Computed values

* Bi$_2$La$_4$O$_9$ [P1, no. 1], Bi-site Mg (MgBi): the study of a defect in DD-RSH-CAM (with r2SCAN's lattice and size correction) donor level below the CBM (DD-RSH-CAM) 3.05 eV, defect acceptor ionization energy E$_A$ − E$_V$ from DD-RSH-CAM 1.63 eV, DD-RSH-CAM depth of the defect's deepest level from the nearer band edge 1.63 eV
* Ir$_3$Ge$_4$ [C2/m, no. 12]: DFT-r2SCAN volume 17.6 Å³/atom
* GaFe$_3$Si$_2$ [P6/mmm, no. 191], double counting: fixed, kelvin: 600: r2SCAN+DMFT at 600 K with a fixed double counting, paramagnetic DMFT-calculated electronic gap of the paramagnet 0.0 eV
* BaIn2Se4 [Fddd]: r2SCAN+rVV10 mass density 5.19 g cm⁻³, energy relative to competing phases -35 meV per atom, cohesive energy (E$_{coh}$) 3.87 eV/atom
* Pr4CuS3 [R-3m], elements: metals: DFT-r2SCAN (remark: another defect is cheaper) formation energy E$_f$ of the most favorable swap defect between two different elements 4.41 eV
* Sr3SiO [Pnma], (100) surface: r2SCAN+rVV10 ionization potential (IP) 1.92 eV
* pyrochlore Ru$_2$Tl$_2$O$_7$, (111)-oriented surface: DFT-r2SCAN surface energy per unit area 1.01 J m-2
* Sr$_4$LiSi$_4$N$_8$F [P4nc, no. 104]: an estimate of Ce³⁺'s light (r2SCAN+U ΔSCF and a learned potential's force constants) estimated Ce³⁺ Stokes shift 0.61 eV, estimated spectral width of each of the two luminescence bands of trivalent cerium at 300 K 314 meV
* Mg6AgTl [P-6m2]: DFT-r2SCAN volume 20.9 Å³/atom
* tetragonal platinum(II) sulfide, (112)-oriented surface: DFT-r2SCAN surface energy per unit area 1.13 J m-2
* Ga$_3$Cu$_2$K [Cmcm, no. 63]: DFT-r2SCAN modulus of rigidity 34 GPa, modulus of elasticity 88 GPa
* BaLiSb [P4/nmm, no. 129]: DFT-r2SCAN modulus of rigidity 21 GPa, modulus of elasticity 52 GPa
* CaMn$_3$P$_4$O$_{14}$ [P2$_1$/c, no. 14], (11$\bar{1}$)-oriented surface: r2SCAN+U surface energy per unit area 0.81 J m-2
* Zn4Te3Se [P-43m], Cu on Zn's site: the study of a defect in DD-RSH-CAM (with r2SCAN+rVV10's lattice and size correction) defect acceptor ionization energy E$_A$ − E$_V$ from DD-RSH-CAM 0.90 eV, DD-RSH-CAM depth of the defect's deepest level from the nearer band edge 0.90 eV
* AlY$_3$O [Pm$\bar{3}$m, no. 221]: r2SCAN+rVV10 volume 20.8 Å³/atom
* gadolinium scandate [Pnma, no. 62]: PBEsol ΔSCF, scaled to measurement est. first 4f-to-5d transition energy of Ce(III) in absorption 3.55 eV
* Ta$_4$BTe$_8$ [Pbam, no. 55], H at an interstitial site (H$_{\mathrm{i}}$): r2SCAN+rVV10 E$_{bind}$ (single H interstitial) -0.26 eV, relaxation volume of one H interstitial -0.4 Å³, net cell magnetic moment change ΔM for one added H atom 0.00 Bohr magnetons
* Pd$_5$Ca$_2$P$_2$ [P4/mmm, no. 123], (001)-oriented surface: DFT-r2SCAN electron work function 2.17 eV
* Ir$_2$TaTe$_2$ [Pbam, no. 55]: r2SCAN+rVV10 mass density 12.66 g cm⁻³, energy relative to competing phases 144 meV per atom, cohesive energy (E$_{coh}$) 6.12 eV/atom, density of states at the Fermi energy 0.45 per eV per atom
* SnPbTe$_2$ [P4/mmm, no. 123], (110)-oriented surface: DFT-r2SCAN ionization potential (IP) 4.19 eV
* zinc metavanadate [C2/m, no. 12]: DFT-HSE06 computed E$_g$^dir 4.15 eV, mass density 3.75 g cm⁻³, energy relative to competing phases 18 meV per atom; vs experiment: smallest direct gap 2.6 eV (powder, diffuse reflectance); ZnV2O6 (C2): density 4350 kg/m³
* afwillite (Ca$_3$Si$_2$O$_6$(OH)$_2$·2H$_2$O): DD-RSH-CAM computed band-gap energy 8.96 eV
* BiBaO$_2$Cl [Cmcm, no. 63], (010)-oriented surface: band alignment in G0W0 (on r2SCAN's bands) IP (G0W0) 7.14 eV, E$_{vac}$ − E$_{CBM}$ (G0W0, most stable face) 2.10 eV
* BiLiSiO$_4$ [Pnma, no. 62], (011)-oriented surface: DFT-r2SCAN surface energy per unit area 0.52 J m-2
* ZnTi$_5$Sb$_2$ [I4/mcm, no. 140], (100)-oriented surface: the study of adsorption in HSE06+D4 (starting from r2SCAN's structures) HSE06-D4 adsorption energy of CO -4.05 eV
* Li2BaP2 [I4/mmm]: DFT-r2SCAN formation energy per atom -0.99 eV/atom
* chalcopyrite CdSiAs2 [I-42d]: DFT-HSE06 computed E$_g$^dir 1.52 eV; vs experiment: band gap 1.55 eV (chalcopyrite)
* Bi$_3$In$_5$ [I4/mcm, no. 140]: r2SCAN+rVV10 volume 28.2 Å³/atom
* Ga$_2$Nb$_3$ [P4/mbm, no. 127]: r2SCAN+rVV10 elongation of the Wulff shape 1, flatness of the equilibrium crystal shape 1.002, largest {hkl} Wulff area fraction 49 %, area-weighted mean surface energy from the Wulff construction 2.62 J m-2, formation energy of a 5 nm nanoparticle -0.124 eV/atom, Wadell sphericity of the Wulff polyhedron 0.96
* Nd$_4$C$_2$O [R$\bar{3}$m, no. 166]: r2SCAN+D4 modulus of rigidity 19 GPa, modulus of elasticity 51 GPa
* AlGaSc$_2$ [Fm$\bar{3}$m, no. 225], (111)-oriented surface: DFT-PBEsol electron work function 3.85 eV
* ZnSrGe$_2$ [P2$_1$/m, no. 11]: r2SCAN+rVV10 magnetic moment per atom 0.00 Bohr magnetons per atom